{"compound": "K₃Ba₆BiSb₂O₃", "space_group": "C2/m, #12", "method": "HSE06", "volume per atom [Å³ per atom]": 30.9}
{"compound": "In₃GaAl₂AsSb₅", "space_group": "P1, #1", "method": "HSE06", "volume per atom [Å³ per atom]": 30.7}
{"compound": "Zr2TaSe2S3Te", "space_group": "Cm", "method": "HSE06+D3(BJ)", "volume per atom [Å³ per atom]": 22.1}
{"compound": "Ba₂Pd₂SeS₃", "space_group": "Pm, #6", "method": "PET-OMat-S+D3(BJ) (machine-learned potential)", "volume per atom [Å³ per atom]": 25.8}
{"compound": "SrZn2F6", "space_group": "P-31m", "method": "r2SCAN", "volume per atom [Å³ per atom]": 14.1}
{"compound": "Al2Si2O7", "space_group": "C2/m", "method": "PBEsol", "volume per atom [Å³ per atom]": 9.8}
{"compound": "MnRh2Pd6", "space_group": "C2/m", "method": "MACE-MPA-0 (machine-learned potential)", "remark": "not the ground state", "volume per atom [Å³ per atom]": 15.0}
{"compound": "Mn₂FePtPd₈", "space_group": "Cm, #8", "method": "PET-OMat-S (machine-learned potential)", "volume per atom [Å³ per atom]": 14.9}
{"compound": "La₂Fe₂CoPtB₄", "space_group": "C222, #21", "method": "BEEF-vdW", "volume per atom [Å³ per atom]": 14.2}
{"compound": "wurtzite cadmium selenide", "space_group": "P6₃mc, #186", "method": "LAK", "volume per atom [Å³ per atom]": 30.4, "measured": "volume = 28.05 Å³/atom (diffraction)"}
{"compound": "MoFe2Pt3", "space_group": "P4/mmm", "method": "EAM (force field)", "volume per atom [Å³ per atom]": 13.8}
{"compound": "TiVMo₂N₄", "space_group": "P-6m2, #187", "method": "PBEsol", "volume per atom [Å³ per atom]": 9.3}
{"compound": "HfZrSn₂Se₈", "space_group": "P-1, #2", "method": "vdW-DF-C09", "volume per atom [Å³ per atom]": 25.4}
{"compound": "LaSc₅Zn₄", "space_group": "P4/mmm, #123", "method": "PET-OMAD-S (machine-learned potential)", "volume per atom [Å³ per atom]": 20.1}
{"compound": "BiAs₇Se₁₂", "space_group": "Pm, #6", "method": "PBEsol", "volume per atom [Å³ per atom]": 24.3}
{"compound": "Ba9In4", "space_group": "I4/m", "method": "r2SCAN", "volume per atom [Å³ per atom]": 45.8}
{"compound": "MnCo₄Pd", "space_group": "P2/m, #10", "method": "PBEsol", "volume per atom [Å³ per atom]": 11.6}
{"compound": "KMg₂Cd₂As₃", "space_group": "R-3m, #166", "method": "HSE06", "volume per atom [Å³ per atom]": 25.9}
{"compound": "Ba₃Ga₂Si₄", "space_group": "C2/m, #12", "method": "PBEsol", "volume per atom [Å³ per atom]": 25.2}
{"compound": "L12 ScIr3", "space_group": "Pm-3m", "method": "SOGGA", "volume per atom [Å³ per atom]": 14.7}
{"compound": "B2 PdAl", "space_group": "Pm-3m", "method": "EAM (force field)", "volume per atom [Å³ per atom]": 16.1}
{"compound": "K₂NbCl₂Br₄", "space_group": "C2/m, #12", "method": "PET-MAD-S 1.6 (machine-learned potential)", "volume per atom [Å³ per atom]": 30.4}
{"compound": "NaSbSe2", "space_group": "C2/m", "method": "PET-OMat-S (machine-learned potential)", "volume per atom [Å³ per atom]": 26.5}
{"compound": "chalcopyrite copper gallium diselenide", "method": "TM", "volume per atom [Å³ per atom]": 21.5, "measured": "volume = 21.76 Å³/atom (293 K, diffraction)"}